crystal; symmetry; case; theory; computed band gap [eV]; observed
ordered SrSe0.5Te0.5; R3m, rhombohedral; -; hybrid DFT (HSE06); 3.23; -
calcium yttrium oxide (CaY2O4); Fd-3m, cubic; -; DD-RSH-CAM+SOC; 7.39; -
HfSnK2Te3Se; Pm, monoclinic; -; hybrid DFT (HSE06); 0.70; -
TaO2F; Imma; -; DFT (r2SCAN); 3.04; TaO2F (perovskite-type with empty A site, Pm-3m): band gap = 4.1 eV (powder, diffuse reflectance)
Ga2S2Se; Cc; -2% biaxial strain in the (001) plane; DFT (LDA); 1.52; -
Ga3AlIn3SbAs6; Cm, monoclinic; -; hybrid DFT (HSE06); 0.50; -
thallium potassium fluoride (TlKF2); R-3m, rhombohedral; -; SCAN+rVV10; 3.78; -
Na2LiAg3C6; R32; +2.25% uniaxial strain along [11-20], other dimensions held; DFT (LDA); 2.01; -
La3Zn2Sn intermetallic; P4/mmm, tetragonal; on the lattice of La3Zn2Al; SCAN; 0.00; -
WSiC2; P6_3mc, hexagonal; -; AM05; 0.00; -
Ni2AuCd intermetallic; P4/mmm, tetragonal; +1% uniaxial strain along [100], other dimensions held; BEEF-vdW; 0.00; -
calcium mercury fluoride (Ca2HgF6); Immm, orthorhombic; -; hybrid DFT (HSE06); 5.08; -
LiBaBi intermetallic; P6_3/mmc, hexagonal; on the lattice of LiBaSb; DFT (PBEsol); 0.42; -
FePd3 intermetallic; R-3m, rhombohedral; -; PBEsol+DMFT; 0.00; FePd3 (Pm-3m): band gap = 0 eV (a metal, no gap)
GaSeCl; P2_1/m, monoclinic; -; DD-PBE0; 3.69; -
Mg3V2O8 (magnesium orthovanadate); Cmce, orthorhombic; +1% biaxial strain in the (001) plane; DD-RSH-CAM; 6.95; unstrained Mg3V2O8 (Cmce): optical gap = 3.85 eV (fundamental absorption boundary, optical absorption)
lithium thallium gallium telluride (Li2TlGaTe4); I-4, tetragonal; -1% uniaxial strain along [001]; PBEsol+D3(BJ); 0.99; -
LaAgMo2O8 (silver lanthanum double molybdate); I-4, tetragonal; at 15 GPa; RS-DDH+SOC; 3.52; -
sodium mercury selenide (Na2HgSe2); I4/mmm, tetragonal; +0.8% biaxial strain in the (001) plane; hybrid DFT (HSE06); 2.00; -
WAs2 (tungsten diarsenide); C2/m, monoclinic; +3% uniaxial strain along [010], other dimensions held; hybrid DFT (HSE06); 0.00; -
PtZn2 intermetallic; I4/mmm, tetragonal; -; HSE12+SOC; 0.00; -
potassium calcium antimonide (KCaSb); P6_3/mmc, hexagonal; -; SCAN; 0.78; -
TaRuSb; F-43m; +2.4% uniaxial strain along [001]; DFT (LDA); 0.51; -
Mg3Ir2PdIn3 intermetallic; P-62m, hexagonal; -; DFT (LDA); 0.00; -
rubidium gold hydride (Rb2AuH); R-3m, rhombohedral; -; MS1; 2.69; -
calcium magnesium phosphide (CaMg5P4); P-3m1, trigonal; -; DFT (r2SCAN); 1.67; -
Pt3Co3MoCr2Ta3; P-1, triclinic; -; DFT (PBEsol); 0.00; -
Ru6GeSi2; P-62m, hexagonal; on the lattice of Pd6GeSi2; hybrid DFT (HSE06); 0.00; -
BeZn2SSe2; Imm2; -; r2SCAN+D3(BJ); 2.64; -
copper scandium sulfide (CuScS2); I-42d, tetragonal; on the lattice of CuInS2; TASK; 1.63; unstrained CuScS2 (P3m1): band gap = 2.05 eV (powder, diffuse reflection spectroscopy)
cadmium zinc sulfide (Cd5ZnS6); P3m1, trigonal; -; DFT (r2SCAN); 1.60; -
Ga3BSb4; P-4m2, tetragonal; -; r2SCAN0; 1.23; -